DFT results

1. MgCrF6 (R-3, rhombohedral): DFT-PBEsol lattice constant c 13.18 Å, density 3.120 g/cm³, mean distance to the nearest neighbour 1.842 Å; vs lab value: c = 13.143 Å
2. Mg2CdO3 (P-3m1, trigonal), (10-10) in-plane biaxial strain of -1.6%: DFT (r2SCAN) lattice constant c 7.588 Å, density 5.604 g/cm³, mean distance to the nearest neighbour 2.129 Å, shortest distance from Cd to its first shell of neighbours 2.311 Å, longest distance from Cd to its first shell of neighbours 2.327 Å, strain normal to the (10-10) plane 1.102 %
3. Ga2SeS (R3m), +1% uniaxial strain along [1-100]: r2SCAN+D3(BJ) (remark: doubtful) lattice constant c 47.26 Å
4. Zr4AgGa (I422, tetragonal), uniaxial strain ε = -2.4% along [100]: DFT (r2SCAN) lattice constant c 5.264 Å, density 7.258 g/cm³, mean distance to the nearest neighbour 2.817 Å, shortest distance from Ag to its first shell of neighbours 2.632 Å, longest distance from Ag to its first shell of neighbours 2.933 Å, mean transverse strain 0.992 %